Simulation summary

InLi (Pm-3m) | PW91 | cell volume per atom 20 Å^3/atom [expt.: InLi (Fd-3m): volume 19.53 Å³/atom (diffraction)]
Mg2O6SnTi (Pmm2) | DFT (PBE) | cell volume per atom 14 Å^3/atom
PbSrSn2O6 (I-42m) | r2SCAN+rVV10 | cell volume per atom 13 Å^3/atom
C6Ta5 (P63/mcm) | PET-OMAD-S (machine-learned potential) | cell volume per atom 12 Å^3/atom
CIn2Te (R3m) | DFT (PBEsol) | cell volume per atom 24 Å^3/atom
ordered PbSe0.5Te0.5 (R-3m) | DFT (PBE) | cell volume per atom 33 Å^3/atom
B2N3Sc (Cm) | SevenNet-0 (machine-learned potential) | cell volume per atom 9 Å^3/atom
Ni (Fm-3m) | DFT (r2SCAN) | cell volume per atom 11 Å^3/atom [expt.: volume 10.94 Å³/atom (diffraction)]
HINa2O (Pnma) | SevenNet-l3i5 (machine-learned potential) | cell volume per atom 25 Å^3/atom
MoN (P63/mmc), -0.8% biaxial strain in the (0001) plane | DFT (r2SCAN) | cell volume per atom 10 Å^3/atom [expt.: unstrained MoN (P63mc): volume 10.01 Å³/atom (diffraction)]
Ga5InN6 (P3m1), under biaxial strain of -1% in the (0001) plane | GFN1-xTB (tight binding) | cell volume per atom 13 Å^3/atom
CoMoNbRu (Pmmm) | DFT (PBE) | cell volume per atom 14 Å^3/atom